Simulation summary

According to r2SCAN meta-GGA, BaMgB2O5 (space group P21/c) has a theoretical Eg (direct) of 5.35 eV. According to r2SCAN meta-GGA, BaAg6F12 (space group R-3m) has a theoretical Eg (direct) of 0.33 eV. At the r2SCAN meta-GGA level, Cd2OTe (space group I-42d) shows a theoretical Eg (direct) of 0.18 eV and a bandgap calculated with spin–orbit coupling (SOC) of 0.00 eV. According to r2SCAN meta-GGA, BaB2O4 (space group R-3c) has a theoretical Eg (direct) of 5.15 eV. According to r2SCAN meta-GGA, NaNiIO6 (space group P312) has a theoretical Eg (direct) of 1.84 eV and a bandgap calculated with spin–orbit coupling (SOC) of 1.72 eV. At the r2SCAN+rVV10 level, Ba4TeSe2S (space group Imma) shows a theoretical Eg (direct) of 2.11 eV and a bandgap calculated with spin–orbit coupling (SOC) of 1.93 eV. According to r2SCAN meta-GGA, K4CuV5O15Cl (space group P4) has a theoretical Eg (direct) of 0.65 eV. According to r2SCAN+U, SrZnCoF6 (space group P-31c) has a theoretical Eg (direct) of 4.03 eV. According to r2SCAN+U, CuNiF5 (space group P-1) has a theoretical Eg (direct) of 0.11 eV. At the r2SCAN+rVV10 level, CsGdZnSe3 (space group Cmcm) shows a theoretical Eg (direct) of 2.60 eV. At the r2SCAN+U level, Mg2Mn3O8 (space group C2/m) shows a theoretical Eg (direct) of 2.61 eV. According to r2SCAN+U, BaYFe4O7 (space group C2) has a theoretical Eg (direct) of 1.29 eV. According to r2SCAN meta-GGA, La3WO6(BO3) (space group P63) has a theoretical Eg (direct) of 3.80 eV and a bandgap calculated with spin–orbit coupling (SOC) of 3.75 eV. According to r2SCAN meta-GGA, bornhardtite (tricobalt tetraselenide) has a theoretical Eg (direct) of 0.58 eV. According to r2SCAN+U, ZnNi2O4 (space group I41/a) has a theoretical Eg (direct) of 0.59 eV. According to r2SCAN meta-GGA, NaOsO3 (space group Pnma) has a theoretical Eg (direct) of 0.66 eV and a bandgap calculated with spin–orbit coupling (SOC) of 0.37 eV. In experiments on it, the band gap is 0.1 eV (extrapolated to 0 K, by optical conductivity).